DFT results

NbSiC2 in P-4m2
functional: RPBE
formation energy per atom: 0.20 eV/atom

CoPtPd₂Si₄ in Pm, monoclinic, uniaxial [010] strain of +1%
functional: PBE
mean density of states in a window of roughly ±0.2 eV centred on EF: 0.250 states/eV per atom

Hf₃Ti₃N₄ in R32, rhombohedral, at p = 8 GPa
functional: r2SCAN
volume: 12.1 Å³/atom

rutile (titanium dioxide), -1% (001) biaxial strain
functional: Buckingham (force field)
remark: without LO-TO splitting
ω_max(Γ): 900 cm^-1
measured: unstrained TiO2 (rutile, P42/mnm): highest zone-centre phonon 826 cm⁻¹ (Raman-active B2g mode)

scandium niobate in P-4m2, tetragonal
functional: GW (G0W0@PBE)
theoretical Eg^dir: 3.221 eV
measured: ScNbO4 (P2/c): optical gap 4.8 eV (from a fit with excitons, not a Tauc plot, at room temperature, by diffuse reflectance, on a powder)

SnSi₄Ge₅ in I-4m2, tetragonal, +3% (001) biaxial strain
functional: PBE
E_strained − E_unstrained: 15.19 meV/atom
direction-averaged in-plane stress σip (positive for tension): 3.391 GPa

K₂SrH₂Br₂ in P4/mmm, tetragonal, at p = 4 GPa
functional: PBE+D3(BJ)
volume: 25.7 Å³/atom

CsAu3O2 in P-3m1, -2.25% biaxial strain in the (10-10) plane, other dimensions held
functional: PBE
theoretical Eg^dir: 1.858 eV

Pb3HgS3Se in Pm
functional: PBE
volume: 32.2 Å³/atom

alpha-quartz germanium dioxide in P3₂21, trigonal
functional: rigid-ion Morse (force field)
Hill-averaged shear modulus GH: 21.42 GPa
aggregate Young's modulus Y (VRH): 37.30 GPa
elastic tensor component C11: 49.60 GPa
elastic tensor component C12: -11.04 GPa
elastic tensor component C13: -6.17 GPa
elastic tensor component C33: 36.94 GPa
measured: C11 68.1 GPa (single crystal, Brillouin scattering), C12 25.1 GPa (single crystal, Brillouin scattering), C13 32 GPa (single crystal, Brillouin scattering), C33 118.8 GPa (single crystal, Brillouin scattering); GeO2 (amorphous): Young's modulus 43 GPa; GeO2 (rutile, P42/mnm): shear modulus 150.9 GPa (293 K, Hill average of single-crystal elastic constants, ultrasonic pulse)

SnPtTe₄ in P2/m, monoclinic
functional: SevenNet-l3i5 (machine-learned potential)
remark: doubtful: it includes the strain energy of another functional's geometry
formation energy per atom: -0.24 eV/atom

Mg3SiSe in P3m1
functional: r2SCAN
volume: 22.2 Å³/atom

HfZrS₄ in P2/m, monoclinic, +1% (100) biaxial strain
functional: GW (G0W0@PBE)
theoretical VBM–CBM gap: 1.63 eV

HgMnTe₂ in P-4m2, tetragonal, +1.5% (001) biaxial strain
functional: SCAN
largest on-site spin moment: 4.213 μB

SnSSe, isolated sheet, in-plane strain: -2%, biaxial
functional: CHGNet 0.3.0 (machine-learned potential)
lowest optical-branch frequency at the BZ center (negative for an imaginary mode): 101.7 cm^-1

cubic ZrO2 in Fm-3m
functional: HSE06
theoretical Eg^dir: 5.441 eV
measured: ZrO2 (monoclinic, P21/c): smallest direct gap 5.3 eV (electron energy loss spectroscopy)